| Formula | Symmetry | experiment | Theory | Volume [Å³ per atom] |
|---|---|---|---|---|
| hexagonal Zr3CoNi2Al3 | No. 189 | - | HISS | 16 |
| monoclinic IrIn | No. 12 | - | PET-MAD-S 1.6 (machine-learned potential) | 18 |
| orthorhombic Ca2MgTeS2 | No. 71 | - | DFT-HSE06 | 24 |
| triclinic CsInBr3 | No. 2 | - | DFT-r2SCAN | 44 |
| rhombohedral Pb2ZrSnO6 | No. 146 | - | DFT-r2SCAN | 14 |
| monoclinic Al6As5Se | No. 12 | - | DFT-PBEsol | 18 |
| orthorhombic Sc5PBi4 | No. 71 | - | DFT-PBEsol | 25 |
| hexagonal Ta7NbN8 | No. 187 | - | DFT-PBEsol | 10 |
| Hf6NiSe2 | P-62m | - | PET-OMat-S (machine-learned potential) | 19 |
| trigonal PdNi3GeSi | No. 156 | - | DFT-PBEsol | 12 |
| cubic Ca3MgF8 | No. 221 | - | DFT-PBEsol | 12 |
| monoclinic SrCaRuGa | No. 6 | - | DFT-HSE06 | 31 |
| tetragonal HfSb2 | No. 129 | HfSb2 (Pnnm): volume = 24.00 Å³/atom (diffraction) | r2SCAN+SOC | 24 |
| rhombohedral NbAu2Ag | No. 160 | - | DFT-PBEsol | 17 |
| tetragonal Ti2MoAu | No. 123 | - | DFT-PBEsol | 16 |
| In4Al4As5PSb2 | P1 | - | SevenNet-l3i5+D3(BJ) (machine-learned potential) | 27 |
| In3BiSb2S6 | Cm | - | DFT (LDA) | 24 |
| triclinic MgGa2S2Te2 | No. 1 | - | DFT-r2SCAN | 27 |
| monoclinic Mg4ZnCdO6 | No. 5 | - | ωB97X | 10 |
| CoIn2Te4 | C2 | - | DFT-r2SCAN | 34 |
| orthorhombic Zr3NbTa2Au4 | No. 38 | - | DFT-r2SCAN | 19 |
| tetragonal InBi | No. 136 | InBi (P4/nmm): volume = 29.88 Å³/atom (diffraction) | DFT-PBEsol | 40 |
| La3AgAu | Cmcm | - | DFT-HSE06 | 30 |
| monoclinic Cd2Zn3Se2Te3 | No. 8 | - | Stillinger-Weber (force field) | 28 |
| rock-salt ZnO | Fm-3m | ZnO (P63mc): volume = 11.90 Å³/atom (293 K, diffraction) | MACE-MPA-0 (machine-learned potential) | 10 |
| monoclinic La4SiGeBr4 | No. 10 | - | rev-vdW-DF2 | 33 |
| trigonal CdGa2HfO6 | No. 164 | - | MACE-MPA-0 (machine-learned potential) | 12 |
| inverse perovskite Sr3SnO | - | - | DFT-r2SCAN | 27 |
| SrS2O6 | R3 | - | HSE06+D3 | 19 |
| NbMo4 | I4/m | - | PET-OMat-S (machine-learned potential) | 16 |
| rhombohedral Zr3S2Te4 | No. 146 | - | rev-vdW-DF2 | 28 |
| LiCrSe2 | P-3m1 | - | DFT-HSE06 | 18 |